crystal, symmetry, case, functional, remark, result, measured
AlPbTe, R-3m, -, DFT-LDA, -, energy of formation -0.01 eV/atom, -
Be3NF3, Pm-3m, -, DFT (PBEsol), -, density 3.354 g/cm³; mean distance to the nearest neighbour 1.824 Å; lattice constant a 3.648 Å; mean distance from the Be site to its 6 nearest neighbours 1.824 Å, -
InAlP2, P3m1, +1% biaxial strain in the (0001) plane, CHGNet 0.3.0+D3(BJ) (machine-learned potential), -, volume 22.4 Å³/atom, -
ZrSi3C4, P3m1, -, DFT (PBEsol), -, mean electron mass 0.23 m_e, -
SrLi9Co2 intermetallic, P6/mmm, -, LAK, doubtful: it includes the strain energy of another functional's geometry, energy of formation 0.28 eV/atom, -
CsCdF2I, Pmmm, ε_biax = +0.5% in the (001) plane, DFT (PBEsol), -, hole mass (harmonic mean over directions) 0.718 m_e, -
ScBN2, C2/m, -, rev-vdW-DF2, -, density of states within about 0.2 eV of the Fermi level 0.115 states/eV per atom, -
In3AsSb2, Cm, Imm2-type ordering, SevenNet-l3i5 (machine-learned potential), -, volume 34.2 Å³/atom, -
scandium indium gallium nitride Sc2In2GaN5, Cm, -, r2SCAN meta-GGA, -, mean electron mass 0.22 m_e, -
barium aluminum niobate (Ba2AlNbO6), Fm-3m, -, DFT (PBE), -, volume 13.0 Å³/atom, -
magnesium arsenide (Mg3As2), Pn-3m, ε_biax = +2.4% in the (001) plane, DFT-LDA, without LO-TO splitting, top optical phonon 369 cm-1, -
polar orthorhombic zirconium dioxide, -, [001] axis strained uniaxially by +1.6%, rigid-ion Morse (force field), -, volume 11.5 Å³/atom, unstrained ZrO2 (Pca21): volume 11.28 Å³/atom (diffraction)
ZrTiSi2, Pmm2, -, PET-OMAD-S (machine-learned potential), doubtful, bulk modulus 124 GPa, -
GeSb2Se2Te2, Imm2, -, r2SCAN meta-GGA, -, volume 30.3 Å³/atom, -
palladium (Pd), -, -, GFN1-xTB (tight binding), -, volume 15.8 Å³/atom, volume 14.71 Å³/atom (diffraction)
21R-silicon carbide, -, [0001] axis strained uniaxially by +3%, PET-MAD-S 1.6+D3(BJ) (machine-learned potential), -, volume 10.5 Å³/atom, unstrained SiC (P3m1): volume 10.34 Å³/atom (diffraction)
tungsten molybdenum oxide W3MoO12, Pmm2, ε_biax = -1.6% in the (001) plane, DFT (PBE), -, lattice constant a 5.262 Å; lattice constant b 10.53 Å; lattice constant c 4.113 Å; density 6.117 g/cm³; mean distance to the nearest neighbour 1.816 Å; shortest distance from W to its first shell of neighbours 1.753 Å, -
rock salt tantalum carbide, -, ε_biax = +2.25% in the (110) plane, DFT (PBE), -, density of states within about 0.2 eV of the Fermi level 0.320 states/eV per atom; mean Fermi velocity 9.277 10⁵ m/s, -
MgCNi3, Pm-3m, -, DFT-LDA, -, density of states within about 0.2 eV of the Fermi level 0.849 states/eV per atom, -
BaRhAgIn2, I4mm, -, DFT (PBE), -, volume 26.3 Å³/atom, -
FeNiSSe, Pmm2, ε_biax = +1% in the (001) plane, rev-vdW-DF2, -, longest distance from Fe to its first shell of neighbours 2.629 Å; strain normal to the (001) plane -0.994 %, -
niobium telluride Nb4Te3, R-3m, -, rVV10, -, volume 22.3 Å³/atom, -
NiAs-type chromium monotelluride, P6_3/mmc, -, DFT (PBE), -, volume 23.3 Å³/atom, volume 21.31 Å³/atom (diffraction)
InBSb2, R3m, -, DFT (PBEsol), -, volume 25.6 Å³/atom, -